KAsF6 in R-3; r²SCAN (remark: without LO-TO splitting); highest optical phonon frequency at Γ 678 cm^-1 [measured: highest zone-centre phonon 703 cm⁻¹ (powder, infrared absorption)]
SrGeO3 in Pm-3m; r²SCAN, averaged at 300 K; average hole effective mass 1.72 m_0
Sc2HfSe4 in I4/mmm; PBEsol; magnetic moment per atom 0.00 μ_B/atom
BiInTe₃ in R3m; r²SCAN, of the electrons alone, at long wavelengths; birefringence 0.377; index of refraction 4.404
Na₃BN₂ in Immm; r²SCAN; magnetic moment per atom 0.00 μ_B/atom
Pa₅Sb₄ in P6₃/mcm; r²SCAN+rVV10; heat of formation -0.59 eV per atom
LaBiSb₂O₈ in C2; HSE06; computed smallest direct gap 4.60 eV
LiBeP in P4/nmm, temperature: 600, doping: 20; r²SCAN; electron conductivity effective mass m*c (n = 10²⁰ cm⁻³, T = 600 K) 0.38 m_0; Nv*K* for electrons (n = 10²⁰ cm⁻³, T = 600 K) 2.6; (S²σ)_max for electron doping along the highest-PF axis (CRTA, τ = 10 fs, T = 600 K) 24.1 μW/(cm K²); hole m*_cond at p = 10²⁰ cm⁻³ and 600 K 0.44 m_0; complexity factor Nv*K* at a hole doping level of 10²⁰ cm⁻³ and T = 600 K 3.1; maximum p-type power factor along the best axis at 600 K (τ = 10 fs) 28.5 μW/(cm K²)